r2SCAN+D3(BJ) run on Ga2Al3As5 in I-4m2 finished: calculated E_gap = 1.65 eV
HSE run on Cs2MoZnF6 in Fm-3m finished: largest local magnetic moment (spin contribution) = 1.148 Bohr magnetons
GGA-PBEsol run on rock salt BP finished: volume per atom = 9.9 A^3/atom [experiment: BP (F-43m): volume = 11.68 Å³/atom (diffraction)]
GGA-PBE run on SrSnHfZrO6 in R3m finished: calculated E_gap = 3.28 eV
HSE06@PBE run on Ba2PCl in R-3m, uniaxial strain ε = +0.8% along [11-20] finished: calculated Eg^dir = 1.822 eV
GGA-PBE run on Si2CSn in Pmm2 finished: lowest ω_opt(Γ) (< 0 if imaginary) = 140.1 1/cm
MACE-MPA-0+D3(BJ) (machine-learned potential) run on LaScIn2O6 in P-3m1 finished: lowest ω_opt(Γ) (< 0 if imaginary) = -105.1 1/cm
HSEsol run on CaPbZr2O6 in I-42m, constrained to the SrPbZr2O6 lattice finished: calculated E_gap = 4.37 eV